DFT results

1. T′-La-438, -1% biaxial strain in the (100) plane: MACE-MPA-0 (machine-learned potential) volume 14.2 Å³/atom; vs measured: unstrained La4Ni3O8 (I4/mmm): volume = 13.72 Å³/atom (diffraction)
2. Cd$_2$ZnSe$_3$ [I$\bar{4}$m2], -2% biaxial strain in the (001) plane: Stillinger-Weber (force field) volume 25.4 Å³/atom
3. Li$_2$AuSn [F$\bar{4}$3m], +2.4% biaxial strain in the (111) plane: SevenNet-l3i5 (machine-learned potential) volume 18.0 Å³/atom; vs measured: unstrained Li2AuSn (F-43m): volume = 16.68 Å³/atom (diffraction)
4. magnesium metastannate [R3m], -2% biaxial strain in the (0001) plane: rev-vdW-DF2 volume 13.7 Å³/atom
5. ScAlN$_2$ [P4/mmm], -0.8% biaxial strain in the (100) plane: PET-OMAD-S+D3(BJ) (machine-learned potential) volume 9.5 Å³/atom
6. ZrHf$_3$O$_8$ [P2/m]: DFT (r2SCAN) volume 12.6 Å³/atom
7. elemental ruthenium, -0.5% biaxial strain in the (0001) plane: DFT-PBEsol volume 13.2 Å³/atom; vs measured: unstrained Ru (P63/mmc): volume = 13.55 Å³/atom (diffraction)
8. LiCuB2Si2 [P-3m1], at 3 GPa: DFT-PBE volume 12.0 Å³/atom
9. TiMoGe2Si2 [C2], +1.2% biaxial strain in the (100) plane: DFT-PBEsol volume 14.6 Å³/atom
10. Cu3VO4 [I-42m]: DFT-PBE volume 11.9 Å³/atom
11. RuCoNiSi6 [P3m1], +1% biaxial strain in the (0001) plane: PET-OMat-S (machine-learned potential) volume 13.9 Å³/atom
12. Be$_3$HgS$_2$Se$_2$ [R3m]: DFT-PBEsol volume 18.0 Å³/atom
13. HfTaO$_4$ [P2$_1$/c]: MACE-MPA-0 (machine-learned potential) volume 12.3 Å³/atom
14. wurtzite magnesium selenide [P6$_3$mc]: DFT-PBE volume 26.9 Å³/atom
15. GaScO$_3$ [Cm]: DFT-PBEsol volume 11.2 Å³/atom
16. TlGaPAs [Pmm2]: DFT (LDA) volume 24.3 Å³/atom
17. zirconium(IV) silicate [F$\bar{4}$3m]: MACE-MPA-0 (machine-learned potential) volume 24.1 Å³/atom; vs measured: ZrSiO4 (I41/amd): volume = 10.90 Å³/atom (diffraction)
18. CsGaOSe [Pmm2], at 2 GPa: DFT-PBE volume 25.4 Å³/atom
19. TaW$_2$MoS$_8$ [P3m1], +1.5% uniaxial strain along [1-100]: r2SCAN+D3(BJ) volume 18.5 Å³/atom
20. Mg$_2$CdIn$_2$SiO$_8$ [Cm], +1.6% biaxial strain in the (001) plane: DFT (r2SCAN) volume 12.1 Å³/atom
21. Ti$_3$CrMo$_2$N$_6$ [P$\bar{6}$]: DFT-PBEsol volume 10.0 Å³/atom
22. SrCaNCl [R3m]: PET-OMAD-S (machine-learned potential) volume 20.3 Å³/atom
23. Tl$_2$Ga$_2$SSe$_3$ [P3m1], at 1 GPa: PBE+D3(BJ) volume 25.8 Å³/atom
24. 2H-CuInO2 [P63/mmc]: revPBE+D3(BJ) volume 13.9 Å³/atom; vs measured: CuInO2 (R-3m): volume = 13.60 Å³/atom (diffraction)
25. tripotassium antimonide [Fm$\bar{3}$m], at 2 GPa: DFT (LDA) volume 30.8 Å³/atom; vs measured: K3Sb (P63/mmc) at ambient pressure: volume = 42.02 Å³/atom (diffraction)
26. Ti$_2$HfCN$_2$ [P3m1]: DFT-PBEsol volume 10.3 Å³/atom
27. CoAg [P$\bar{6}$m2], no spin: DFT-PBE volume 14.2 Å³/atom
28. boron monophosphide [P$\bar{6}$m2], -2% biaxial strain in the (0001) plane: rev-vdW-DF2 volume 15.3 Å³/atom; vs measured: unstrained BP (F-43m): volume = 11.68 Å³/atom (diffraction)
29. CrFeAs$_2$ [Pmc2$_1$]: DFT-PBEsol volume 13.4 Å³/atom
30. AISe [I4/mcm]: RPBE volume 26.0 Å³/atom; vs measured: AgInSe2 (I-42d): volume = 27.00 Å³/atom (diffraction)
31. MgO [Fm-3m]: DFT (LDA) volume 9.0 Å³/atom; vs measured: volume = 9.34 Å³/atom (300 K, diffraction)
32. Ba$_3$ZrTi$_2$O$_9$ [Cmmm], -1.6% uniaxial strain along [100]: PET-OMAD-S (machine-learned potential) volume 13.1 Å³/atom